Calculated properties

rhombohedral InCd₂SbO₆ (R3), same cell size and shape as Mg₂InSbO₆ / r2SCAN meta-GGA / polycrystalline shear modulus in the Voigt-Reuss-Hill approximation 70.63 GPa / E_VRH 195.9 GPa / elastic modulus C11 432.1 GPa / elastic modulus C12 306.7 GPa / elastic modulus C13 234.7 GPa
tetragonal Cr₃V₂ (I4/mmm) / PET-OMat-S (machine-learned potential) / polycrystalline shear modulus in the Voigt-Reuss-Hill approximation 64.88 GPa / E_VRH 176.7 GPa / elastic modulus C11 376.9 GPa / elastic modulus C12 132.3 GPa / elastic modulus C13 132.3 GPa / elastic modulus C33 371.8 GPa
hexagonal V₄C₂InSn (P6̄m2) / r2SCAN meta-GGA / polycrystalline shear modulus in the Voigt-Reuss-Hill approximation 92.34 GPa / E_VRH 231.4 GPa / elastic modulus C11 258.9 GPa / elastic modulus C12 64.25 GPa / elastic modulus C13 124.5 GPa / elastic modulus C33 278.2 GPa
triclinic FeMo₂Te₄ (P1̄) / PET-OMat-S (machine-learned potential) / polycrystalline shear modulus in the Voigt-Reuss-Hill approximation 23.59 GPa / E_VRH 58.66 GPa / Voigt-Reuss-Hill Poisson ratio ν_VRH 0.243 / longitudinal sound velocity vl (polycrystalline) 3.102 km/s / polycrystalline shear wave velocity 1.806 km/s / Debye temperature ΘD from the average sound velocity 204.3 K
PdCu4 (C2/m) / EAM (force field) / polycrystalline shear modulus in the Voigt-Reuss-Hill approximation 29.95 GPa / E_VRH 83.23 GPa / Voigt-Reuss-Hill Poisson ratio ν_VRH 0.390 / longitudinal sound velocity vl (polycrystalline) 4.167 km/s / polycrystalline shear wave velocity 1.771 km/s / Debye temperature ΘD from the average sound velocity 256.5 K
tetragonal GaHg₂NaO₄ (I4̄2m) / MACE-MPA-0 (machine-learned potential) / polycrystalline shear modulus in the Voigt-Reuss-Hill approximation 18.21 GPa / E_VRH 50.21 GPa / elastic modulus C11 88.76 GPa / elastic modulus C12 59.01 GPa / elastic modulus C13 63.96 GPa / elastic modulus C33 73.61 GPa
tetragonal ordered MnS₀.₅Se₀.₅ (I4₁/amd) / MACE-MPA-0 (machine-learned potential) (remark: not the ground state) / polycrystalline shear modulus in the Voigt-Reuss-Hill approximation 29.93 GPa / E_VRH 75.57 GPa / elastic modulus C11 101.2 GPa / elastic modulus C12 25.88 GPa / elastic modulus C13 26.99 GPa / elastic modulus C33 116.3 GPa
tetragonal CdBeO₂ (I4̄2d) / PET-OMat-S (machine-learned potential) / polycrystalline shear modulus in the Voigt-Reuss-Hill approximation 57.31 GPa / E_VRH 150.9 GPa / elastic modulus C11 227.2 GPa / elastic modulus C12 111.4 GPa / elastic modulus C13 116.1 GPa / elastic modulus C33 137.8 GPa
Mg4PdHg2 (R-3m), on the lattice of Mg4PdZn2 / MACE-MPA-0 (machine-learned potential) / polycrystalline shear modulus in the Voigt-Reuss-Hill approximation 28.01 GPa / E_VRH 75.79 GPa / elastic modulus C11 129.6 GPa / elastic modulus C12 74.28 GPa / elastic modulus C13 56.72 GPa / elastic modulus C33 137.4 GPa
A15 PtV₃ (Pm3̄n) / PET-OMat-S (machine-learned potential) / polycrystalline shear modulus in the Voigt-Reuss-Hill approximation 84.62 GPa / E_VRH 223.4 GPa / elastic modulus C11 377.8 GPa / elastic modulus C12 121.2 GPa / elastic modulus C44 63.66 GPa / Voigt-Reuss-Hill Poisson ratio ν_VRH 0.320
Ca3SO6 (R-3), on the lattice of Ca3SeO6 / r2SCAN meta-GGA / polycrystalline shear modulus in the Voigt-Reuss-Hill approximation 48.53 GPa / E_VRH 123.4 GPa / elastic modulus C11 166.3 GPa / elastic modulus C12 46.90 GPa / elastic modulus C13 44.01 GPa
monoclinic ScYNa₂Te₄ (P2/m) / PET-OMat-S (machine-learned potential) / polycrystalline shear modulus in the Voigt-Reuss-Hill approximation 17.60 GPa / E_VRH 44.37 GPa / Voigt-Reuss-Hill Poisson ratio ν_VRH 0.260 / longitudinal sound velocity vl (polycrystalline) 3.418 km/s / polycrystalline shear wave velocity 1.945 km/s / Debye temperature ΘD from the average sound velocity 205.4 K
orthorhombic Sn₂ZnHgSb₄ (Aem2) / MACE-MPA-0 (machine-learned potential) / polycrystalline shear modulus in the Voigt-Reuss-Hill approximation 11.79 GPa / E_VRH 32.19 GPa / Γ-point frequency of the computational cell's topmost phonon branch 176.3 1/cm / configurational energy (I4̄ ordering taken as zero) 14.43 meV per atom / Voigt-Reuss-Hill Poisson ratio ν_VRH 0.366 / longitudinal sound velocity vl (polycrystalline) 3.040 km/s
orthorhombic ZnHg₃Se₃Te (Pmm2) / r2SCAN meta-GGA / polycrystalline shear modulus in the Voigt-Reuss-Hill approximation 15.67 GPa / E_VRH 42.54 GPa / Voigt-Reuss-Hill Poisson ratio ν_VRH 0.358 / longitudinal sound velocity vl (polycrystalline) 3.111 km/s / polycrystalline shear wave velocity 1.465 km/s / Debye temperature ΘD from the average sound velocity 159.2 K
InPtSi (Pnma) / MACE-MPA-0 (machine-learned potential) / polycrystalline shear modulus in the Voigt-Reuss-Hill approximation 16.87 GPa / E_VRH 48.11 GPa / Voigt-Reuss-Hill Poisson ratio ν_VRH 0.426 / longitudinal sound velocity vl (polycrystalline) 3.549 km/s / polycrystalline shear wave velocity 1.276 km/s / Debye temperature ΘD from the average sound velocity 164.5 K
orthorhombic Zn₃HgMgTe₅ (Imm2) / PET-MAD-S 1.6 (machine-learned potential) / polycrystalline shear modulus in the Voigt-Reuss-Hill approximation 19.16 GPa / E_VRH 50.02 GPa / Voigt-Reuss-Hill Poisson ratio ν_VRH 0.305 / longitudinal sound velocity vl (polycrystalline) 3.461 km/s / polycrystalline shear wave velocity 1.832 km/s / Debye temperature ΘD from the average sound velocity 194.5 K
ZnPtSn (F-43m) / MACE-MPA-0 (machine-learned potential) / polycrystalline shear modulus in the Voigt-Reuss-Hill approximation 16.59 GPa / E_VRH 46.73 GPa / elastic modulus C11 98.99 GPa / elastic modulus C12 78.56 GPa / elastic modulus C44 22.95 GPa / Voigt-Reuss-Hill Poisson ratio ν_VRH 0.409
Ba2Pd6GaAs (R-3m) / HSE06 hybrid DFT / polycrystalline shear modulus in the Voigt-Reuss-Hill approximation 22.13 GPa / E_VRH 60.86 GPa / elastic modulus C11 126.9 GPa / elastic modulus C12 61.96 GPa / elastic modulus C13 63.86 GPa / elastic modulus C33 100.3 GPa
Ba2SnO2Te2 (P21/m) / SevenNet-0 (machine-learned potential) / polycrystalline shear modulus in the Voigt-Reuss-Hill approximation 6.05 GPa / E_VRH 15.81 GPa / Voigt-Reuss-Hill Poisson ratio ν_VRH 0.306 / longitudinal sound velocity vl (polycrystalline) 2.189 km/s / polycrystalline shear wave velocity 1.158 km/s / Debye temperature ΘD from the average sound velocity 117.0 K
cubic RuBe₄Ge (F4̄3m) / MACE-MPA-0 (machine-learned potential) / polycrystalline shear modulus in the Voigt-Reuss-Hill approximation 111.0 GPa / E_VRH 296.5 GPa / elastic modulus C11 470.3 GPa / elastic modulus C12 215.7 GPa / elastic modulus C44 101.3 GPa / Voigt-Reuss-Hill Poisson ratio ν_VRH 0.336
cubic SnOs₂Zr (Fm3̄m) / DFT-LDA / polycrystalline shear modulus in the Voigt-Reuss-Hill approximation 120.0 GPa / E_VRH 309.9 GPa / elastic modulus C11 394.3 GPa / elastic modulus C12 173.7 GPa / elastic modulus C44 126.9 GPa
monoclinic CdAu₄Hf (C2/m) / MACE-MPA-0 (machine-learned potential) / polycrystalline shear modulus in the Voigt-Reuss-Hill approximation 32.96 GPa / E_VRH 90.39 GPa / Voigt-Reuss-Hill Poisson ratio ν_VRH 0.371 / longitudinal sound velocity vl (polycrystalline) 3.201 km/s / polycrystalline shear wave velocity 1.448 km/s / Debye temperature ΘD from the average sound velocity 182.2 K
monoclinic Zn₄Au₂Sc₈MgLi (P2/m) / PET-OMat-S (machine-learned potential) / polycrystalline shear modulus in the Voigt-Reuss-Hill approximation 31.13 GPa / E_VRH 81.18 GPa / Voigt-Reuss-Hill Poisson ratio ν_VRH 0.304 / longitudinal sound velocity vl (polycrystalline) 4.487 km/s / polycrystalline shear wave velocity 2.381 km/s / Debye temperature ΘD from the average sound velocity 292.9 K
trigonal Al₂InScO₆ (P3̄m1) / MACE-MPA-0 (machine-learned potential) / polycrystalline shear modulus in the Voigt-Reuss-Hill approximation 94.66 GPa / E_VRH 242.9 GPa / elastic modulus C11 289.8 GPa / elastic modulus C12 137.9 GPa / elastic modulus C13 131.6 GPa / elastic modulus C33 299.5 GPa
monoclinic LiKTeBr₄Cl₂ (C2) / MACE-MPA-0+D3(BJ) (machine-learned potential) / polycrystalline shear modulus in the Voigt-Reuss-Hill approximation 5.85 GPa / E_VRH 15.65 GPa / Voigt-Reuss-Hill Poisson ratio ν_VRH 0.339 / longitudinal sound velocity vl (polycrystalline) 2.688 km/s / polycrystalline shear wave velocity 1.328 km/s / Debye temperature ΘD from the average sound velocity 140.7 K
tetragonal CdGdAsO (P4/nmm) / MACE-MPA-0 (machine-learned potential) / polycrystalline shear modulus in the Voigt-Reuss-Hill approximation 22.95 GPa / E_VRH 62.72 GPa / elastic modulus C11 140.2 GPa / elastic modulus C12 63.41 GPa / elastic modulus C13 51.67 GPa / elastic modulus C33 103.5 GPa
orthorhombic NiTiSrAs₂ (F222) / MACE-MPA-0 (machine-learned potential) / polycrystalline shear modulus in the Voigt-Reuss-Hill approximation 23.53 GPa / E_VRH 62.22 GPa / Γ-point frequency of the computational cell's topmost phonon branch 275.2 1/cm / configurational energy (I4̄m2 ordering taken as zero) 55.55 meV per atom / Voigt-Reuss-Hill Poisson ratio ν_VRH 0.322 / longitudinal sound velocity vl (polycrystalline) 4.021 km/s
tetragonal ordered Mg₀.₂₅Hg₀.₇₅Te (P4̄m2) / r2SCAN meta-GGA / polycrystalline shear modulus in the Voigt-Reuss-Hill approximation 13.70 GPa / E_VRH 36.82 GPa / elastic modulus C11 62.57 GPa / elastic modulus C12 22.51 GPa / elastic modulus C13 33.86 GPa
Li2SnF6 (R3), on the lattice of Li2PbF6 / DFT (PBEsol) / polycrystalline shear modulus in the Voigt-Reuss-Hill approximation 17.35 GPa / E_VRH 42.91 GPa / elastic modulus C11 62.00 GPa / elastic modulus C12 18.99 GPa / elastic modulus C13 10.10 GPa
NaCl-type copper monoxide / SevenNet-l3i5 (machine-learned potential) / polycrystalline shear modulus in the Voigt-Reuss-Hill approximation 36.07 GPa / E_VRH 101.1 GPa / elastic modulus C11 190.9 GPa / elastic modulus C12 162.4 GPa / elastic modulus C44 65.88 GPa / Voigt-Reuss-Hill Poisson ratio ν_VRH 0.402; vs experiment: CuO (C2/c): shear modulus 47 GPa (polycrystal, measured elastic data extrapolated to full density), Young's modulus 125 GPa (polycrystal, measured elastic data extrapolated to full density), Poisson's ratio 0.31 (polycrystal, measured elastic data extrapolated to full density)
PtSbSe (P3m1) / PET-OMAD-S (machine-learned potential) / polycrystalline shear modulus in the Voigt-Reuss-Hill approximation 21.18 GPa / E_VRH 57.71 GPa / ΔE (vs. P213 phase) 53.26 meV per atom / Voigt-Reuss-Hill Poisson ratio ν_VRH 0.362 / longitudinal sound velocity vl (polycrystalline) 3.109 km/s / polycrystalline shear wave velocity 1.444 km/s
monoclinic SnZnMg₂O₄ (C2/m) / MACE-MPA-0 (machine-learned potential) / polycrystalline shear modulus in the Voigt-Reuss-Hill approximation 39.55 GPa / E_VRH 97.78 GPa / Voigt-Reuss-Hill Poisson ratio ν_VRH 0.236 / longitudinal sound velocity vl (polycrystalline) 4.702 km/s / polycrystalline shear wave velocity 2.763 km/s / Debye temperature ΘD from the average sound velocity 399.5 K